DFT results

compound	space group	case	functional	remark	result	experiment
α-GeSe	Pnma	+0.5% uniaxial strain parallel to [010]	r²SCAN+rVV10	without LO-TO splitting	highest-frequency Γ mode without LO–TO splitting 235 cm⁻¹	unstrained GeSe (gamma, hexagonal layered, P63mc): highest zone-centre phonon = 269 cm⁻¹ (Raman spectroscopy)
VHf2NbC4	Cmmm	-	optPBE-vdW	doubtful: it includes the strain energy of another functional's geometry	formation enthalpy -0.75 eV atom⁻¹	-
Li2Mg	Cmcm	-	r²SCAN	-	N(E) within ~0.2 eV of EF 0.453 states/eV per atom	-
monoclinic Cd2Hg2ZnSe5	Cm	-	r²SCAN	-	me* 0.04 mₑ	-
tetragonal LaRuAsO	P4/nmm	-	GGA-PBEsol	-	bulk resistivity at room temperature 27.7 μΩ·cm	-
CuZnGe	F-43m	on the lattice of AuZnGe	rev-vdW-DF2	-	lowest zone-centre optic mode frequency (negative when imaginary) 105.9 cm⁻¹	-
tetragonal InAlGe2	P4/mmm	-	r²SCAN-L	-	volume 20.7 Å³/atom	-
Zn4Hf4BiSb3	I4mm	-	BEEF-vdW	doubtful: it includes the strain energy of another functional's geometry	formation enthalpy -0.26 eV atom⁻¹	-